DFT results

compound & symmetry & system & method & remark & formation enthalpy [eV per atom] & experiment \\
\hline
Ga2AlIn3N6 & P31m & - & AM05 & doubtful: it includes the strain energy of another functional's geometry & -0.4 & - \\
CuTi & P-6m2 & - & PBE & doubtful: it includes the strain energy of another functional's geometry & 0.1 & CuTi (P4/nmm): formation enthalpy -22.25 kJ/mol (calorimetry) \\
Ca4SrBaF12 & C2/m & - & PET-MAD-S 1.6+D3(BJ) (machine-learned potential) & - & -4.3 & - \\
WMo2S6 & Cm & - & MACE-MPA-0+D3(BJ) (machine-learned potential) & - & -1.0 & - \\
GeSb2S2Te2 & R3m & sheet, 1 layer & PET-OMat-S (machine-learned potential) & doubtful: it includes the strain energy of another functional's geometry & -0.1 & - \\
In3Ag2Au3Pd4 & Imm2 & - & MACE-MPA-0 (machine-learned potential) & - & -0.3 & - \\
CdCl2 (cadmium chloride) & P-4m2 & - & PBE+D3(BJ) & - & -1.1 & CdCl2 (C19, R-3m): formation enthalpy -389 kJ/mol, or -1.34 eV/atom (298 K) \\
Mo3WTe7S & Pm & - & PBE+D3(BJ) & - & -0.3 & - \\
TiHf2C3 & I4/mmm & - & r2SCAN+rVV10 & - & -1.1 & - \\
SnTiSSe3 & Pm & freestanding sheet, 1 layer & PBE & doubtful: it includes the strain energy of another functional's geometry & -0.7 & - \\
NbZrHfN3 & I4mm & - & PBEsol & - & -1.7 & - \\
Ti2Hf2C3N & R-3m & - & r2SCAN & doubtful: it includes the strain energy of another functional's geometry & -1.3 & - \\
Sc3SN2 & Immm & - & MACE-MPA-0 (machine-learned potential) & - & -1.8 & - \\
Ge2Sb2Se5 & P-3m1 & freestanding sheet, 1 layer & rev-vdW-DF2 & - & -0.2 & - \\
2H-tantalum disulfide & P6_3/mmc & freestanding sheet, 1 layer & MACE-MPA-0 (machine-learned potential) & doubtful: it includes the strain energy of another functional's geometry & -1.1 & - \\
Al4Cu2NiRu & Cmmm & - & LDA & doubtful: it includes the strain energy of another functional's geometry & -0.5 & - \\
Ta2Mo2CN & I-4m2 & - & PBE & doubtful: it includes the strain energy of another functional's geometry & -0.5 & - \\
γ-gallium selenide & - & - & rev-vdW-DF2 & - & -0.6 & GaSe (phase not stated): formation enthalpy -161.2 kJ/mol \\
Y2GeSiO7 & Cm & - & PBEsol & - & -3.0 & - \\
Mo2W2Ta & C2/m & - & PBEsol & - & -0.1 & - \\
Hf3S5Se & Cm & freestanding sheet, 1 layer & optB88-vdW & doubtful: it includes the strain energy of another functional's geometry & -1.7 & - \\
SnZrS4 & P2/m & freestanding sheet, 1 layer & r2SCAN & doubtful: it includes the strain energy of another functional's geometry & -1.1 & - \\
Si2CGe & I-42d & - & PBE & doubtful: it includes the strain energy of another functional's geometry & 0.1 & - \\
hexagonal molybdenum phosphide & - & - & PBE & - & -0.7 & - \\